Calculated properties

When BaSe (cubic, Fm-3m) is measured, the electron affinity is 0.95 eV (298 K). Within r2SCAN, the (001) surface plane of NaCl-type BaSe (16.7 Å slab) is found to have an electron affinity (EA) of 2.1 eV.
Within LDA, the (010) surface plane of monoclinic Ga2Se3 (11.7 Å slab) is found to have an electron affinity (EA) of 4.3 eV.
Within PBE, the (11-20) surface plane of MgLa2TiO6 (space group R-3, #148) (5.6 Å slab) is found to have an electron affinity (EA) of 2.3 eV.
Within PBEsol, the (100) surface of LiAg3Cl4 (space group C2/m) (12.8 Å film) is found to have an electron affinity (EA) of 4.5 eV.
Within HSE06, the (001) surface plane of ordered Hf0.5Ti0.5O2 (space group P2/c, #13) (7.6 Å slab) is found to have an electron affinity (EA) of 3.2 eV.
Within RPBE, the (11-20) surface plane of In4NP2As (space group R3m, #160) (6.1 Å slab) is found to have an electron affinity (EA) of 4.1 eV.
Within PBE, the (100) surface of MgTa2O6 (space group P42/mnm) (9.5 Å film) is found to have an electron affinity (EA) of 4.8 eV.
Measurements on Ta2O5 (phase not stated) find an electron affinity of 3.3 eV. The (010) surface plane of Ta2O5 (space group Cmmm, #65) (13.1 Å slab) was studied in PBE, where its electron affinity (EA) equals 4.6 eV.
Experiment gives ZnTe (F-43m) an electron affinity of 3.5 eV (300 K). Within PBEsol, the (10-10) surface of ZnTe (space group P63mc) (5.0 Å film) is found to have an electron affinity (EA) of 4.0 eV.
A sheet of ordered GaTe0.5Se0.5 (space group R3m, #160) (3-layer-thick film) was studied in r2SCAN+D4 (remark: doubtful), where its electron affinity (EA) equals 3.7 eV.
Experimentally, the (100) surface of Ga2O3 (C2/m) has an electron affinity of 4 eV (single crystal, (100) face, photoemission spectroscopy). Within PBE0@PBE, the (100) surface plane of beta-Ga2O3 (11.9 Å slab) is found to have an electron affinity (EA) of 4.1 eV.
A sheet of Mo2WSeS5 was studied in HSE06 (remark: doubtful), where its electron affinity (EA) equals 3.8 eV.
The (111) surface plane of diamond (C) (H-terminated 14.4 Å slab) was studied in HSE06@PBE, where its electron affinity (EA) equals 0.7 eV.
Within PBEsol, the (010) surface plane of YScN2 (space group C2/m, #12) (5.0 Å slab) is found to have an electron affinity (EA) of 2.9 eV.
The (110) surface plane of ordered Sn0.5Ge0.5Te (space group P4/mmm, #123) (6.1 Å slab) was studied in PBEsol, where its electron affinity (EA) equals 3.6 eV.
A neutral Se-on-S antisite (Se(S)) (site 2 of 3) in a sheet of ordered WS1.5Se0.5 (36-atom host supercell) was studied in HSE06@PBE (remark: doubtful), where its electron affinity (EA) equals 3.1 eV.
The (11-20) surface of wurtzite AlP (space group P63mc) (7.7 Å film) was studied in LDA, where its electron affinity (EA) equals 4.2 eV.
The (11-20) surface plane of ordered Ga0.5Al1.5O3 (space group R-3, #148) (9.7 Å slab) was studied in PBE, where its electron affinity (EA) equals 4.2 eV.
A neutral vacancy on the Al sublattice (V(Al)) in a sheet of MgAl2H8 (44-atom host supercell) was studied in SCAN (remark: doubtful), where its electron affinity (EA) equals 4.1 eV.
Within WC, the (001) surface plane of tetragonal gamma-LiAlO2 (4.7 Å slab) is found to have an electron affinity (EA) of 2.6 eV.
Within WC, the (010) surface plane of CdSbS2Br (space group C2/m, #12) (3.9 Å slab) is found to have an electron affinity (EA) of 3.8 eV.
A sheet of Ga6TeSe2S3 was studied in HSE06 (remark: doubtful), where its electron affinity (EA) equals 3.5 eV.
Within LDA, the (11-20) surface plane of ordered GaP0.6As0.4 (space group R3m, #160) (7.8 Å slab) is found to have an electron affinity (EA) of 4.3 eV.
Experimentally, GaSe (phase not stated) has an electron affinity of 3.35 eV. Within r2SCAN+D3(BJ), a sheet of GaSe (space group P-6m2) (3 layers) is found to have an electron affinity (EA) of 3.9 eV.
A sheet of BiSbSe2Te (space group R3m, #160) (3-layer-thick film) was studied in PBE+D3(BJ), where its electron affinity (EA) equals 4.8 eV.
Al replacing Pb (Al(Pb)) in a sheet of PbO (25% Al-doped) was studied in PBE+D3(BJ) (remark: doubtful), where its electron affinity (EA) equals 2.1 eV.
Within r2SCAN, the (110) surface of Sc4AlN5 (space group I4/mmm) (8.8 Å film) is found to have an electron affinity (EA) of 2.9 eV.
The (100) surface plane of Tl2CdGeTe4 (space group I-42m, #121) (12.5 Å slab) was studied in PBEsol, where its electron affinity (EA) equals 4.6 eV.
The (100) surface plane of ordered Ga0.2Al0.8P (space group I-4, #82) (8.7 Å slab) was studied in r2SCAN, where its electron affinity (EA) equals 4.9 eV.
Within LDA, the (010) surface plane of ordered Bi2S1.5Te1.5 (space group Cm, #8) (4.2 Å slab) is found to have an electron affinity (EA) of 3.5 eV.
Within PBE, a sheet of ordered Al0.875Ga0.125Te0.5Se0.5 is found to have an electron affinity (EA) of 3.6 eV.
A sheet of SnSSe (space group C2/m, #12) (3-layer-thick film) was studied in optB86b-vdW, where its electron affinity (EA) equals 5.5 eV.